DFT results

We ran r²SCAN on Li3Pd3InGaGe4 (space group Pbam, #55) and found that its volume per atom is 16.2 Å3/atom. We ran r²SCAN+D4 on ScGeTe3 (space group R-3) and found that its volume per atom is 31.4 Å3/atom. We ran r²SCAN on Sr5Hg2Si (space group I4/mcm) and found that its volume per atom is 35.4 Å3/atom. When HfTaNb4 (space group Pm, #6) is calculated with r²SCAN, the volume per atom is 18.6 Å3/atom. We ran HSE06+D3 on CsSbO2 (space group P21/m, #11) and found that its volume per atom is 22.7 Å3/atom. When CsBe4(BO3)3 (space group Pnma, #62) is calculated with r²SCAN, the volume per atom is 10.7 Å3/atom. We ran r²SCAN on Hf2TcIr (space group Fm-3m, #225) and found that its volume per atom is 17.1 Å3/atom. When InTiO3I (space group R-3, #148) is calculated with r²SCAN, the volume per atom is 23.7 Å3/atom. We ran r²SCAN on BaIn2Al2 (space group P4/nmm, #129) (without spin polarization) and found that its volume per atom is 26.7 Å3/atom. We ran r²SCAN on Ba2Ga2H9F (space group R3, #146) and found that its volume per atom is 13.3 Å3/atom. When CoGeF6 (space group R-3) is calculated with r²SCAN+U, the volume per atom is 11.9 Å3/atom. We ran r²SCAN on LiReO4 (space group I41/a, #88) and found that its volume per atom is 12.6 Å3/atom. Measurements on LiReO4 (P-1) find a volume of 14.47 Å³/atom (diffraction). When tetragonal LaOCl (space group P4/nmm, #129) is calculated with r²SCAN, the volume per atom is 19.8 Å3/atom. As measured, it has a volume of 19.47 Å³/atom (293 K, diffraction). When CaNbO3(OH) (space group P21, #4) is calculated with GGA-PBEsol, the volume per atom is 11.4 Å3/atom. When Na2PdO3 (space group C2/m, #12) is calculated with r²SCAN, the volume per atom is 11.0 Å3/atom. When K3PtH6 (space group R-3m, #166) is calculated with r²SCAN, the volume per atom is 17.7 Å3/atom.